| formula | symmetry | case | measured | functional | remark | result |
|---|---|---|---|---|---|---|
| Rb$_5$SrK$_2$Zn$_4$Ge$_4$ | Cm | dopants on mutually distant sites | - | r2SCAN+rVV10 | - | calculated widest gap near the Fermi level 0.288 eV; calculated gap between filled and empty levels 0.000 eV |
| Zn$_5$S$_2$Se$_3$ | Cm | Cu substitutional on Zn (site 3 of 3), 1 in every 15 substituted | ZnS0.4Se0.6 (alloy, F-43m): band gap 2.83 eV (film, optical transmittance) | GGA-PBEsol | - | calculated widest gap near the Fermi level 1.205 eV; calculated gap between filled and empty levels 0.000 eV |
| zinc tantalate (ZnTa$_2$O$_6$) | P4$_2$/mnm | Ir substitutional on Zn, 1 in every 4 substituted | undoped ZnTa2O6 (Pbcn): band gap 4.36 eV | r²SCAN | - | calculated widest gap near the Fermi level 1.271 eV; calculated gap between filled and empty levels 0.000 eV |
| lead zirconium oxide (PbZrO$_3$) | Imma | Ga substitutional on Pb, 1 in every 8 substituted | - | HSE | doubtful | calculated widest gap near the Fermi level 1.604 eV |
| HfNiSi | R-3m | - | - | r2SCAN0 | doubtful | calculated widest gap near the Fermi level 1.084 eV; calculated gap between filled and empty levels 1.084 eV |
| cubic aluminium arsenide | - | - | band gap 2.15 eV (300 K) | HSE | - | calculated widest gap near the Fermi level 2.172 eV; calculated gap between filled and empty levels 2.172 eV |
| Mg2CdO3 | Cc | - | - | vdW-DF-cx | - | calculated widest gap near the Fermi level 1.760 eV; calculated gap between filled and empty levels 1.760 eV |
| Sn$_5$S$_9$Se | P3m1 | Ge substitutional on Sn (site 5 of 5), 1 in every 15 substituted | - | HSE06+D3(BJ) | - | calculated widest gap near the Fermi level 1.346 eV; calculated gap between filled and empty levels 1.346 eV |
| β-zinc molybdenum oxide | - | As substitutional on O (2-fold site), 1 in every 16 substituted | undoped ZnMoO4 (wolframite, P2/c): band gap 3.22 eV | GW (G0W0 from r2SCAN) | - | calculated widest gap near the Fermi level 1.803 eV; calculated gap between filled and empty levels 1.803 eV |
| Cd2SnO4 | Pbam | neutral O vacancy (5-fold site), 28-atom cell | - | r2SCAN+D3(BJ)-ATM | - | calculated widest gap near the Fermi level 0.345 eV; calculated gap between filled and empty levels 0.345 eV |
| CsAgAu$_2$Se$_2$ | C2/m | K substitutional on Cs, 1 in every 6 substituted | - | HSE | - | calculated widest gap near the Fermi level 2.520 eV; calculated gap between filled and empty levels 2.520 eV |
| In$_4$Se$_3$S | Imm2 | neutral In self-interstitial, supercell size: 32 atoms | - | HSE06+D3(BJ) | doubtful: the cells may differ in a second way, such as a distortion that only some of them made, so their differences needn't come from the stated change | calculated widest gap near the Fermi level 0.992 eV |
| Pb$_4$S$_3$Se | Cmmm | - | - | r2SCAN+rVV10 | - | calculated widest gap near the Fermi level 0.580 eV; calculated gap between filled and empty levels 0.580 eV |
| Sn$_2$GeSiO$_8$ | Imm2 | neutral F interstitial, supercell size: 36 atoms | - | DD-RSH-CAM | - | calculated widest gap near the Fermi level 5.626 eV; calculated gap between filled and empty levels 5.626 eV; net spin moment of the cell 1 μB; largest spin moment on one atom 0.652 μB |
| ScRhTe | F-43m | Co substitutional on Rh, 1 in every 8 substituted | - | HSEsol | - | calculated widest gap near the Fermi level 1.067 eV; calculated gap between filled and empty levels 1.067 eV |
| BaWN$_3$ | P1 | - | - | r²SCAN | - | calculated widest gap near the Fermi level 1.146 eV; calculated gap between filled and empty levels 1.146 eV |
| SrPt$_4$P$_6$ | C2/c | As substitutional on P (site 3 of 3), 1 in every 24 substituted | - | DFT-LDA | - | calculated widest gap near the Fermi level 0.308 eV; calculated gap between filled and empty levels 0.308 eV |
| SrTa$_4$O$_{11}$ | P6$_3$22 | Se substitutional on O (site 2 of 3), 1 in every 22 substituted | - | SCAN0 | - | calculated widest gap near the Fermi level 4.278 eV; calculated gap between filled and empty levels 4.278 eV |
| Ge$_7$S$_2$Se$_2$Te$_3$ | Cm | neutral Cu interstitial, supercell size: 56 atoms | - | HSE | - | calculated widest gap near the Fermi level 0.451 eV; calculated gap between filled and empty levels 0.000 eV |
| Cd2HgSe3 | Imm2 | Li substituting for Hg, 1 in 5 | - | rev-vdW-DF2 | - | calculated widest gap near the Fermi level 0.272 eV; calculated gap between filled and empty levels 0.000 eV |
| In$_2$Ga$_3$N$_5$ | Imm2 | - | In2Ga3N5 (alloy, P63mc): band gap 2.05 eV (film, optical transmission) | HSE | - | calculated widest gap near the Fermi level 1.645 eV; calculated gap between filled and empty levels 1.645 eV |
| caesium auride oxide (Cs$_3$AuO) | P6$_3$/mmc | - | - | r2SCAN50 | - | calculated widest gap near the Fermi level 5.019 eV; calculated gap between filled and empty levels 5.019 eV |
| Mg$_2$FeTaO$_6$ | R3 | Cl substitutional on O (site 1 of 2), 4.17% Cl substitution | - | HSE | not the ground state | calculated widest gap near the Fermi level 1.501 eV; calculated gap between filled and empty levels 0.851 eV; net spin moment of the cell 19 μB; largest spin moment on one atom 4.139 μB |
| Ca$_2$MnI$_6$ | - | Br substitutional on I in a sheet, 1 in every 24 substituted | - | HSE | - | calculated widest gap near the Fermi level 4.319 eV; calculated gap between filled and empty levels 4.319 eV; net spin moment of the cell 20 μB; largest spin moment on one atom 4.724 μB |